Ge2Sc2Te5 (P-3m1), -1% biaxial strain in the (0001) plane; DFT (LDA); mean atomic volume 26 Å³/atom
LaCr2BO6 (R32, no. 155); MACE-MPA-0 (machine-learned potential) (remark: not the ground state); mean atomic volume 11 Å³/atom
zinc-blende SiGe (F-43m); DFT (PBE); mean atomic volume 22 Å³/atom
MgPbBi2 (P4/mmm, no. 123), +2.4% (001) biaxial strain; DFT (LDA); mean atomic volume 28 Å³/atom
ordered Ti0.5Zr0.5C (P4/nmm, no. 129); SevenNet-l3i5 (machine-learned potential); mean atomic volume 12 Å³/atom
Tl5Te3 (I4/mcm, no. 140), +1% (100) biaxial strain; PET-OMat-S (machine-learned potential); mean atomic volume 34 Å³/atom; vs measured: unstrained Tl5Te3 (I4/mcm): volume = 31.37 Å³/atom (diffraction)
ordered SrZr0.5Ti0.5O3 (P4mm, no. 99); DFT (r2SCAN); mean atomic volume 13 Å³/atom
Mg3Cd2ZnSe6 (P1, no. 1), P1 configuration, 60% heteroatomic pairs; SevenNet-0+D3(BJ) (machine-learned potential); mean atomic volume 26 Å³/atom
ordered TiGe0.25Si0.75 (R3, no. 146); PET-OMat-S (machine-learned potential); mean atomic volume 16 Å³/atom
zinc-blende ZnTe, +2.4% (001) biaxial strain; MS2; mean atomic volume 28 Å³/atom; vs measured: unstrained ZnTe (F-43m): volume = 28.22 Å³/atom (diffraction)
InScO3 (P63/mmc, no. 194); DFT (PBEsol); mean atomic volume 13 Å³/atom
Sr2RuZrO6 (P4/mmm, no. 123), under an applied pressure of 8 GPa; MACE-MPA-0 (machine-learned potential); mean atomic volume 13 Å³/atom
CuAu-ordered GaAlAs2 (P-4m2), -1% biaxial strain in the (001) plane; DFT (PBE); mean atomic volume 23 Å³/atom
RbAu5 (P6/mmm, no. 191); PET-OMat-S (machine-learned potential); mean atomic volume 23 Å³/atom; vs measured: volume = 21.29 Å³/atom (diffraction)
Th2Sn3Bi3 (R-3m), +1.5% uniaxial strain along [0001]; PET-OMat-S (machine-learned potential); mean atomic volume 29 Å³/atom
Ga4PAs3 (P3m1), at 1.5 GPa; DFT (PBE); mean atomic volume 22 Å³/atom
berlinite-type gallium phosphate, +1.5% (0001) biaxial strain; SevenNet-0+D3(BJ) (machine-learned potential); mean atomic volume 13 Å³/atom; vs measured: unstrained GaPO4 (P3121): volume = 12.74 Å³/atom (293 K, diffraction)
Ta2S5 (Cmmm, no. 65), under an applied pressure of 3 GPa; DFT (PBEsol); mean atomic volume 23 Å³/atom
Cu2Cd3Sn3O8 (C2, no. 5); DFT (r2SCAN); mean atomic volume 15 Å³/atom
HfNbIr2O8 (C2/m, no. 12), ε_[001] = +1%, uniaxial; SevenNet-0 (machine-learned potential); mean atomic volume 12 Å³/atom
CuMnAs (Pmm2, no. 25), -0.5% (001) biaxial strain; DFT (PBEsol); mean atomic volume 14 Å³/atom
ordered Hf0.5Zr0.25Ti0.25S2 (I-4, no. 82); DFT (PBEsol); mean atomic volume 20 Å³/atom
GaB5N6 (P-62m, no. 189), -1.6% (11-20) biaxial strain; rev-vdW-DF2; mean atomic volume 9 Å³/atom
Ti7CrN8 (P-3m1); DFT (PBEsol); mean atomic volume 9 Å³/atom
cesium chromium trichloride (CsCrCl3) (P63/mmc, no. 194); CHGNet 0.3.0 (machine-learned potential); mean atomic volume 29 Å³/atom; vs measured: CsCrCl3 (P63mc): volume = 28.38 Å³/atom (diffraction)
Ru (Im-3m); DFT (LDA); mean atomic volume 14 Å³/atom; vs measured: Ru (P63/mmc): volume = 13.55 Å³/atom (diffraction)
ZrPCl (P-4m2, no. 115), under an applied pressure of 2 GPa; DFT (PBEsol); mean atomic volume 20 Å³/atom
ordered Hf0.5Zr0.5S2 (P4/nbm, no. 125); DFT (LDA); mean atomic volume 20 Å³/atom
PZO (PbZrO3) (P4mm, no. 99); DFT (PBE) (remark: doubtful); mean atomic volume 15 Å³/atom; vs measured: PbZrO3 (Pbam): volume = 14.27 Å³/atom (100 K, diffraction)
Sc2InN3 (Immm, no. 71); PET-OMat-S+D3(BJ) (machine-learned potential); mean atomic volume 12 Å³/atom
TiSi3O8 (Cmmm, no. 65); DFT (PBEsol); mean atomic volume 8 Å³/atom
tetragonal calcium chloride, under an applied pressure of 3 GPa; SCAN; mean atomic volume 26 Å³/atom; vs measured: CaCl2 (Pnnm) at ambient pressure: volume = 28.09 Å³/atom (diffraction)